r2SCAN, Reuss's bound at 300 K gives NaOsO3 in Pnma a compression modulus of 161 GPa. In the lab, NaOsO3 (Pnma) shows a bulk modulus of 152 GPa (orthorhombic perovskite, synchrotron XRD compression to 41 GPa).
r2SCAN, Reuss's bound, as under hydrostatic pressure gives BaFeSi4O10 in P4/ncc a compression modulus of 84 GPa. Measurements on it find a bulk modulus of 62 GPa (gillespite I (tetragonal), single crystal, isothermal, static compression).
BEEF-vdW predicts that magnetite (Fe3O4) has a compression modulus of 162 GPa. In experiments on it, the bulk modulus is 181 GPa (cubic inverse spinel, 300 K, X-ray diffraction in diamond anvil cell).
PET-MAD, Reuss's bound at 300 K, on a structure that the potential relaxed and DFT didn't predicts that monticellite (CaMgSiO4) in #62 has a compression modulus of 100 GPa. Measurements on it find a bulk modulus of 113 GPa (monticellite, 300 K).
HSEsol, Reuss's bound, as under hydrostatic pressure gives rhombohedral As (remark: it relaxed far from the starting structure) a compression modulus of 5 GPa. As measured, it has a bulk modulus of 41.2 GPa (single crystal, single-crystal X-ray diffraction in helium at room temperature).
rVV10 predicts that orthorhombic YCu2 in #74 has a compression modulus of 80 GPa.
LAK, Reuss's bound, as under hydrostatic pressure predicts that NaSi3BO8 in P-1 has a compression modulus of 77 GPa. In the lab, NaSi3BO8 (P-1) shows a bulk modulus of 69.8 GPa (triclinic feldspar, B ordered in T1o, single crystal, 300 K, high-pressure single-crystal X-ray diffraction).
PBE+D3 predicts that blue gold (AuIn2) has a compression modulus of 62 GPa.
optB88-vdW gives cubic NaBrO3 in #198 a compression modulus of 34 GPa. In the lab, it shows a bulk modulus of 30.8 GPa (298 K, adiabatic).
vdW-DF-cx predicts that wurtzite InN in P63mc has a compression modulus of 133 GPa. When it is measured, the bulk modulus is 144 GPa (wurtzite, X-ray diffraction).
PBE+D3, Reuss's bound, as under hydrostatic pressure predicts that otavite (CdCO3) in R-3c has a compression modulus of 91 GPa. Measurements on CdCO3 (R-3c) find a bulk modulus of 97 GPa.
rev-vdW-DF2 predicts that tetragonal GdVO4 in #141 has a compression modulus of 127 GPa. As measured, it has a bulk modulus of 114.6 GPa (powder, ultrasonic measurements).
r2SCAN predicts that cubic EuTiO3 has a compression modulus of 196 GPa. Experiment gives it a bulk modulus of 180.9 GPa (cubic perovskite, powder, 300 K, high-pressure x-ray diffraction).
BLYP gives β-LiGaO2 a compression modulus of 82 GPa.
revPBE+D3 gives langasite-type Ca3Ga3TaSi2O14 a compression modulus of 103 GPa.
PBE0 gives rock salt PbSe a compression modulus of 52 GPa. Experiment gives it a bulk modulus of 47.7 GPa (cubic, from single-crystal elastic constants).
optB86b-vdW predicts that marcasite-type FeSe2 has a compression modulus of 127 GPa. Experiment gives FeSe2 (Pnnm) a bulk modulus of 114.1 GPa (marcasite, single crystal, 298 K, third-order Birch-Murnaghan fit, K0' fixed at 4.6, single-crystal X-ray diffraction).
PBE gives hexagonal Ti5Si3 in #193 a compression modulus of 140 GPa. In experiments on it, the bulk modulus is 140 GPa (single crystal, Hill average of elastic constants measured by resonance).
PBE gives body-centered cubic Nb a compression modulus of 171 GPa. When it is measured, the bulk modulus is 170.2 GPa (bcc).
optB86b-vdW predicts that PdH in Fm-3m has a compression modulus of 187 GPa. Measurements on it find a bulk modulus of 130 GPa (298 K, DAC XRD compression).
RPBE gives orthorhombic GdFeO3 a compression modulus of 151 GPa. As measured, GdFeO3 (Pnma) has a bulk modulus of 182.9 GPa (orthorhombic perovskite, single crystal, high-pressure single-crystal X-ray diffraction).
revPBE gives CdSiP2 in I-42d a compression modulus of 70 GPa. Experiment gives it a bulk modulus of 97 GPa (chalcopyrite).
RPA predicts that HfGeO4 in I41/a (on the r2SCAN structure) has a compression modulus of 246 GPa. In the lab, it shows a bulk modulus of 242 GPa (high-pressure angle-dispersive powder X-ray diffraction).
vdW-DF2, Reuss's bound, as under hydrostatic pressure gives Na2Mg(CO3)2 in R-3 a compression modulus of 67 GPa. In the lab, it shows a bulk modulus of 71.1 GPa (single crystal, synchrotron single-crystal XRD in a diamond-anvil cell to 13.7 GPa).